Calculated properties

hybrid DFT (HSE06) run on PbBiO2Cl [Cmcm] finished: calculated minimum direct band gap = 3.02 eV [experiment: optical gap = 2.45 eV (at an unstated temperature, by diffuse reflectance, on a powder)]
HSEsol run on RbMg2AlSe4 [Ama2] finished: calculated minimum direct band gap = 3.50 eV, mass per unit volume = 3.48 g/cm^3
hybrid DFT (HSE06) run on CsRb3O2 [R-3m] finished: calculated minimum direct band gap = 1.97 eV, mass per unit volume = 3.69 g/cm^3, energy relative to competing phases = 12 meV/atom
hybrid DFT (HSE06) run on tetragonal Na5AuI4 [I4/mmm] finished: calculated minimum direct band gap = 3.49 eV